DFT results

Crystal & Space group & Theory & Remark & Atomic volume [A^3/atom] & observed \\
\hline
Zr3Ti3CoSeS & P-6 & PBEsol & - & 16.2 & - \\
SrC2 & C2/m & HSE06 & - & 19.4 & SrC2 (I4/mmm): volume = 19.09 Å³/atom (diffraction) \\
ordered La2Ru2Al0.5Ga0.5 & C2 & PBEsol & - & 21.2 & - \\
BaAgO2 & Cmmm & HSE06 & - & 16.7 & - \\
YNi4Ge & Cmmm & PBEsol & - & 13.5 & - \\
ordered In0.8Al0.2As0.1P0.1Sb0.8 & C222 & PET-OMat-S (machine-learned potential) & - & 33.4 & - \\
copper cadmium tin oxide Cu3CdSn2O6 & P4mm & rev-vdW-DF2 & - & 12.9 & - \\
CdHg2Se3 & Cmc21 & PET-OMAD-S+D3(BJ) (machine-learned potential) & - & 27.6 & - \\
tin sulfide SnS & P4/nmm & MACE-MPA-0 (machine-learned potential) & doubtful: it relaxed to a cell whose proportions differ from the given one's by over 8% & 27.4 & SnS (Pnma): volume = 24.54 Å³/atom (diffraction) \\
ordered Hf1.5Zr1.5O & P1 & MACE-MPA-0 (machine-learned potential) & - & 17.8 & - \\
Mo-Rh-Co compound Mo2RhCo & Pmmm & optB88-vdW & - & 13.9 & - \\
Fe-Co compound Fe2Co3 & R-3m & MEAM (force field) & not the ground state & 11.3 & - \\